With PBEsol, we obtain for Mg4ZrAg5 [P4/mmm] (+1% biaxial strain in the (110) plane) a volume of 18 Å³/atom.
Calculations on La3ZnO [Pm-3m] with WC yield a volume of 24 Å³/atom.
With LDA+SOC, we obtain for Hf3Co6B3Si2Ge [Fmm2] ((001) in-plane biaxial strain of -0.75%) a volume of 11 Å³/atom.
Calculations on AgCu2GaTe4 [I-42m] ((001) in-plane biaxial strain of -1%) with PBEsol yield a volume of 27 Å³/atom.
Calculations on InB3P4 [P3m1] with GFN1-xTB (tight binding) yield a volume of 15 Å³/atom.
Calculations on BaPbCl [R-3m] with r2SCAN+D3(BJ) yield a volume of 35 Å³/atom.
In the lab, unstrained CoIn3 (P42/mnm) shows a volume of 20.68 Å³/atom (diffraction). Calculations on CoIn3 [P4_2/mnm] ((100) in-plane biaxial strain of +1.6%) with PET-MAD-S 1.6 (machine-learned potential) yield a volume of 21 Å³/atom.
Calculations on chalcopyrite zinc tin antimonide (+3% uniaxial deformation along [100]) with r²SCAN yield a volume of 32 Å³/atom.
Calculations on Pb4Sn4SeTe7 [R3m] (at 6 GPa) with r²SCAN yield a volume of 30 Å³/atom.
With PBEsol, we obtain for NiVO4 [C2/m] (+1.5% uniaxial deformation along [010]) (remark: doubtful) a volume of 11 Å³/atom.
With PBEsol, we obtain for Ti2N2Se [P6_3/mmc] a volume of 13 Å³/atom.
Calculations on Li2CaAg2Sb2 [R-3m] with r²SCAN yield a volume of 22 Å³/atom.
Calculations on Ag5Li3 [P4/mmm] ((110) in-plane biaxial strain of -1%) with PBEsol yield a volume of 17 Å³/atom.
Measurements on InAs (F-43m) find a volume of 27.79 Å³/atom (diffraction). With AM05, we obtain for indium monoarsenide [P-6m2] a volume of 22 Å³/atom.
With MACE-MPA-0 (machine-learned potential), we obtain for BaSn2O3 [C2/c] (external pressure of 1 GPa) a volume of 22 Å³/atom.
In the lab, SnS (Pnma) shows a volume of 24.19 Å³/atom (diffraction). Calculations on stannous sulfide [I4/mmm] with mBEEF yield a volume of 27 Å³/atom.
With r²SCAN, we obtain for VNbWRu3 [P4mm] ((001) in-plane biaxial strain of +0.8%) a volume of 15 Å³/atom.
When unstrained Li2O (Fm-3m) is measured, the volume is 8.26 Å³/atom (diffraction). With r²SCAN, we obtain for anticotunnite dilithium oxide ((100) in-plane biaxial strain of -1.5%) a volume of 7 Å³/atom.
Calculations on Fe6PtPdNi2 [P4mm] ((001) in-plane biaxial strain of -4.5%) with PBEsol yield a volume of 12 Å³/atom.
With HISS, we obtain for Sr2AsI [R-3m] a volume of 36 Å³/atom.
With MS-PBEl, we obtain for NbRuCoAl [F-43m] a volume of 14 Å³/atom.
Measurements on Nb2O5 (C2/c) at ambient pressure find a volume of 11.91 Å³/atom (diffraction). Calculations on diniobium pentoxide [P-1] (external pressure of 4 GPa) with rev-vdW-DF2 yield a volume of 12 Å³/atom.
Experiment gives CdBi2O4 (I41/amd) a volume of 17.49 Å³/atom (293 K, diffraction). With MACE-MPA-0 (machine-learned potential), we obtain for CdBi2O4 [C2/m] a volume of 17 Å³/atom.
With PBEsol, we obtain for IrCo2AgAl4 [R-3m] a volume of 13 Å³/atom.
Calculations on Co6ZrSi4 [P-6m2] with PET-OMat-S (machine-learned potential) yield a volume of 12 Å³/atom.
With PBEsol, we obtain for Mg2Zn3Te2O3 [P1] a volume of 17 Å³/atom.
Calculations on Ti8AgPdZn2 [I4/mmm] with r2SCAN+rVV10 yield a volume of 16 Å³/atom.
When NbN (Fm-3m) is measured, the volume is 10.57 Å³/atom (diffraction). Calculations on niobium(III) nitride [Fm-3m] with PBEsol yield a volume of 10 Å³/atom.
Calculations on Ca5Pt4 [C2/m] (+1.5% biaxial strain in the (001) plane) with r²SCAN yield a volume of 24 Å³/atom.
With r²SCAN, we obtain for CsInHgSe2 [Cmme] a volume of 36 Å³/atom.
With r²SCAN, we obtain for Ag6SbPSe6 [R3] a volume of 24 Å³/atom.
As measured, unstrained Ag2FeSnS4 (I-42m) has a volume of 22.57 Å³/atom (diffraction). Calculations on Ag2FeSnS4 [Fmm2] ((001) in-plane biaxial strain of +1%) with SevenNet-0 (machine-learned potential) yield a volume of 23 Å³/atom.